Computed values

DFT (PBEsol) predicts that MnFeTiO5 (space group Cm) has a formation energy from the elements of -2.0 eV per atom.

DFT (PBE) predicts that B2 CuPd has an atomic volume of 14 A^3/atom. Experiment gives it a volume of 13.34 Å³/atom (diffraction).

r2SCAN+D3(BJ) gives In₆Ga₂Te₃Se₅ (space group Pm, #6) an atomic volume of 31 A^3/atom.

DFT (PBEsol) predicts that InI (space group Cmcm, #63) has a unit-cell parameter a of 4.741 Å, a unit cell dimension b of 12.46 Å, a lattice constant c of 4.690 Å, a crystal density of 5.797 g/cc and an average nearest-neighbor distance ⟨dNN⟩ of 3.203 Å. As measured, it has a = 4.763, b = 12.781, c = 4.909 Å (diffraction, on the paper's own axes) and a density of 5.32 g/cm³.

rVV10 predicts that Au₅HCl₄ (space group I4/mmm, #139) has a lowest ω_opt(Γ) (< 0 if imaginary) of -525.9 cm-1.

PET-OMat-S (machine-learned potential) predicts that Na₃Hg (space group Fm-3m, #225) (pressurized to 6 GPa) has a lowest ω_opt(Γ) (< 0 if imaginary) of 104.3 cm-1.

DFT (PBE) gives NbSSe (space group P-3m1) (P-3m1 order with 15% unlike pairs) (remark: doubtful: it includes the strain energy of another functional's geometry) a configurational energy relative to the ordered P-6m2 structure containing 30% unlike pairs of 1.974 meV/atom.

DFT (LDA) predicts that SnZrSe₄ (space group P-3m1, #164) (remark: doubtful: the gap is so narrow that the bands may be crossed or inverted) has a computed electronic band gap of 0.1 eV.

PET-OMAD-S (machine-learned potential) gives Pt7Au (space group Fm-3m) an incompressibility of 245 GPa.

vdW-DF-cx predicts that La₂FeAlO₆ (space group R-3, #148) (-3% (0001) biaxial strain) has a DOS within ~0.2 eV of EF of 0.445 states/eV per atom, a spin polarization ratio near the Fermi energy of -100 % and a highest spin moment of any atom of 0.844 μ_B.

DFT (PBEsol) gives TaSb₂VO₁₀ (space group Amm2, #38) (remark: doubtful: the differences between the cells may be largely numerical noise or rounding) an electron band mass of 0.49 m0.

DFT (PBE) gives KBiSn₂O₆ (space group Amm2, #38) ([010] axis strained uniaxially by +2%) a unit-cell parameter a of 8.216 Å, a unit cell dimension b of 5.928 Å, a lattice constant c of 5.897 Å, a crystal density of 6.723 g/cc, an average nearest-neighbor distance ⟨dNN⟩ of 2.162 Å and a smallest first-neighbour distance of potassium of 2.946 Å.